Calculations on Hf10C6As5 (#194) with r2SCAN yield a ρ of 11.53 g cm⁻³, a signed distance to the hull of all other phases (positive above) of 69 meV atom⁻¹, a cohesive energy (E_coh) of 6.89 eV atom⁻¹ and a DOS(EF) of 0.25 per eV per atom.
With r2SCAN, we obtain for the (010) facet of NdYGaAlO6 (#2) a surface energy of 1.54 J m⁻².
With r²SCAN+rVV10, we obtain for the (010) surface of HgIn6Te4 (P-1) a surface energy of 0.39 J m⁻².
With the study of doping limits (r²SCAN+rVV10, against HSE06's band edges), we obtain for GeAs2Te4 (R-3m) an upper limit of the Fermi level under n-type doping, measured down from the CBM of 0.50 eV and a p-type doping limit above the VBM of -0.12 eV.
With r²SCAN+U, we obtain for Cr5O12 (#148) a V/N of 14.6 Å³/atom.
With r²SCAN+rVV10, we obtain for RbPt2RhSe6 (#162) a Wulff-averaged surface energy of 0.46 J m⁻², an area fraction of the dominant facet family in the Wulff shape of 50 %, a flatness of the Wulff construction of 2.79, a particle elongation (Gibbs–Wulff construction) of 1, a sphericity of the equilibrium crystal shape of 0.77 and a formation energy of a 5-nanometer particle of -0.503 eV atom⁻¹.
Calculations on HgTiO3 (#148) with HSE06 yield a theoretical bandgap energy of 3.01 eV.
With HSE06, we obtain for Ca3N26 (#2) a theoretical bandgap energy of 0.00 eV.
Calculations on Tl2Sc6Sb3Te6 (P-31m) with PBEsol yield a ρ of 6.06 g cm⁻³, a signed distance to the hull of all other phases (positive above) of 23 meV atom⁻¹ and a DOS(EF) of 0.16 per eV per atom.
With r2SCAN, we obtain for the (100) facet of Fe3InN (#221) a surface energy of 1.14 J m⁻².
With r2SCAN, we obtain for RhPt6Ge (#63) a ρ of 17.98 g cm⁻³, a signed distance to the hull of all other phases (positive above) of 36 meV atom⁻¹, a cohesive energy (E_coh) of 5.58 eV atom⁻¹ and a DOS(EF) of 1.15 per eV per atom.
Calculations on ilmenite-type ZnMnO3 with r2SCAN (remark: the magnetic order is undecided) yield a maximum atomic magnetic moment μ_max of 2.52 μ_B, a magnetisation μ0M of 0.72 T and an energy gain of the FM state over the most stable alternative spin configuration of 0.0 meV per magnetic atom.
With r2SCAN, we obtain for Ti29TaN31 (P3m1) a ρ of 5.73 g cm⁻³, a signed distance to the hull of all other phases (positive above) of 38 meV atom⁻¹, a cohesive energy (E_coh) of 6.66 eV atom⁻¹ and a DOS(EF) of 0.40 per eV per atom.
With r2SCAN, we obtain for Sc2ZrCo (#62) a V/N of 20.1 Å³/atom.
With learned potential, on a structure that it relaxed and DFT didn't, we obtain for the (10-10) facet of NiIrSb2 (#164) a CO adsorption energy from a machine learning potential (structure relaxed with that potential, not DFT) of -1.28 eV.
Calculations on Cu3Ga2IrO6 (#193) with r2SCAN yield a shear modulus G of 58 GPa and a Young's modulus of 157 GPa.
Calculations on the (001) surface of Ti2Al3 (C2/m) with PBEsol yield a surface energy of 1.34 J m⁻².
Calculations on Cd30SnSe22S10 (#8) with r²SCAN+rVV10 yield a magnetic moment per atom of 0.00 μB per atom.
Calculations on the (100) facet of Tl4Au3Te4 (#12) with r²SCAN+rVV10 yield a surface energy of 0.24 J m⁻².
With r2SCAN, we obtain for Pb2Zr11N10 (#12) a magnetic moment per atom of 0.00 μB per atom.
With r²SCAN+rVV10, we obtain for the (023) facet of Y4BiS2 (#63) a surface energy of 1.06 J m⁻².
With r²SCAN+rVV10, we obtain for marcasite-type OsTe2 a ΔHf of -0.15 eV atom⁻¹.
Calculations on a neutral O vacancy in K7BaW8O24 (Pm-3m) with r2SCAN yield a net moment change per monovacancy (ΔM_vac) of 0.00 μ_B.
Calculations on the (11-20) surface of Sr2TeBr2 (P-3m1) with r²SCAN+rVV10 yield a semilocal IP of 5.18 eV and an E_vac − E_CBM (semilocal DFT) of 1.87 eV.
With r²SCAN+rVV10, we obtain for ScZr5ZnSb (#5) a ΔHf of -0.34 eV atom⁻¹.
Calculations on ZrTa8Ni18 (I4/mmm) with r2SCAN yield an average vacancy-set energy of 1.83 eV.
Calculations on Lu2WO6 (#13) with r²SCAN+U yield a V/N of 11.9 Å³/atom. In experiments on it, the volume is 11.96 Å³/atom (300 K, diffraction).
With vdW-DF3-opt2, we obtain for Mo2SeS3 (P3m1) a ρ of 5.53 g cm⁻³ and a signed distance to the hull of all other phases (positive above) of 7 meV atom⁻¹.
Calculations on LiLa2Ge4 (Cmcm) with a learned potential, on a structure that the potential relaxed and DFT didn't yield a MLIP-relaxed volume (no DFT relaxation) of 22.14 Å³/atom, an E_f (MLIP energy and geometry, not DFT-relaxed) of -0.662 eV atom⁻¹ and a machine-learned force field energy above the hull of competing phases (MLFF-optimised geometry, not optimised by DFT) of 81 meV atom⁻¹.
Calculations on MgSiF6 (#225) with HSE06 yield a theoretical bandgap energy of 10.02 eV.
With r²SCAN+rVV10, we obtain for Ga2P2HCl (Pmn21) a magnetic moment per atom of 0.00 μB per atom.
With r2SCAN, we obtain for the (221) facet of B2 SrO a surface energy of 0.47 J m⁻².